First-principles data

Q: What does GGA-PBE give for NbMn2N2H [P6_3/mmc, hexagonal]?
A: The average volume per atom is 8.8 Å^3/atom.

Q: What does HSE06 hybrid DFT give for C3N4 [P1]?
A: The computed lowest direct bandgap is 2.95 eV.

Task: estimate the r2SCAN+D4 result for LuCl3 [R-3].
Answer: ΔH_f -2.62 eV atom⁻¹
Experiment gives LuCl3 (C2/m) a formation enthalpy of -985.7 kJ/mol (298 K).

Q: What does optB86b-vdW give for lutetium oxychloride [P4/nmm, tetragonal]?
A: The crystallographic density D_x is 7.86 g/cc and the formation energy with respect to competing phases is 49 meV/atom.

Task: estimate the HSE06 hybrid DFT result for MgAl2H8 [P1].
Answer: computed energy band gap 3.84 eV

Q: What does r2SCAN+rVV10 give for bismuth ferrite [P4mm, tetragonal]?
A: The average volume per atom is 13.0 Å^3/atom.
As measured, BiFeO3 (R3c) has a volume of 12.46 Å³/atom (298 K, diffraction).

Q: What does r2SCAN meta-GGA give for GaEuO2Cl [C2/m, monoclinic]?
A: The crystallographic density D_x is 5.52 g/cc, the formation energy with respect to competing phases is 43 meV/atom and the crystal binding energy relative to isolated atoms is 4.91 eV atom⁻¹.

Q: What does HSE06 hybrid DFT give for MgBe2H6 [F222]?
A: The computed energy band gap is 6.04 eV.

Q: What does r2SCAN+U give for FeLaBaO4 [I4mm, tetragonal]?
A: The computed lowest direct bandgap is 2.57 eV.

Task: estimate the r2SCAN+rVV10 result for RhCu2LiCl6 [C2, monoclinic].
Answer: average volume per atom 19.2 Å^3/atom

Task: estimate the GGA-PBE result for CoCsF4 [P4/mmm, tetragonal].
Answer: maximum local magnetic moment 2.85 Bohr magnetons, saturation magnetization 0.00 T and ferromagnetic stabilization energy relative to the lowest competing magnetic order -222 meV per magnetic atom

Task: estimate the HSE06 hybrid DFT result for Ag2S4O13 [C2].
Answer: computed lowest direct bandgap 5.52 eV

Task: estimate the GGA-PBE result for Pr2Cs3Te5 [Pmm2, orthorhombic].
Answer: average volume per atom 45.3 Å^3/atom

Task: estimate the r2SCAN meta-GGA result for Ti5Si3C [P63/mcm].
Answer: net magnetization 0.00 μB per atom

Task: estimate the PBEsol+DMFT at 600 K with a fixed double counting, paramagnetic result for Cr5GaSi2 [I4/mcm] (double counting: fixed, kelvin: 600).
Answer: band gap of the paramagnetic state from DMFT 0.0 eV, m*/m_DFT from DMFT 1.6, linear specific-heat coefficient γ (DMFT, per f.u.) 35.6 mJ/(mol K²), largest screened local moment along one axis from paramagnetic DMFT 0.7 Bohr magnetons and max. local √⟨m_z²⟩ (DMFT) 2.21 Bohr magnetons

Q: What does r2SCAN meta-GGA give for Zn2PtSr [R-3m, rhombohedral]?
A: The elastic shear modulus is 24 GPa and the Young's modulus is 63 GPa.

Task: estimate the r2SCAN+U result for PdNiF4 [I4_1md, tetragonal].
Answer: ΔH_f -1.84 eV atom⁻¹

Q: What does HSE06 hybrid DFT give for CuLu2TlS4 [P2/m, monoclinic]?
A: The computed lowest direct bandgap is 1.95 eV.

Task: estimate the r2SCAN+rVV10 result for IrPS [Pca2_1, orthorhombic].
Answer: average volume per atom 15.1 Å^3/atom

Q: What does r2SCAN+rVV10 fit to orders give for CrK2Br4 [Cmce, orthorhombic]?
A: The spin-wave bandwidth (total-energy mapping method) is 175 meV and the paramagnetic Curie temperature θ_p by total-energy mapping of magnetic orders is 676 K.

Task: estimate the r2SCAN+rVV10 result for Fe5Li3S8 [P1, triclinic].
Answer: ΔH_f -0.81 eV atom⁻¹

Q: What does GGA-PBE give for CsFeSiO4 [P63]?
A: The maximum local magnetic moment is 3.57 Bohr magnetons, the saturation magnetization is 0.00 T and the ferromagnetic stabilization energy relative to the lowest competing magnetic order is -33 meV per magnetic atom.

Q: What does r2SCAN meta-GGA give for Fe36B11 [Pm]?
A: The average volume per atom is 10.1 Å^3/atom.

Task: estimate the r2SCAN+U result for VTiSr3O7 [I4mm, tetragonal].
Answer: maximum local magnetic moment 0.76 Bohr magnetons, saturation magnetization 0.00 T and ferromagnetic stabilization energy relative to the lowest competing magnetic order -63 meV per magnetic atom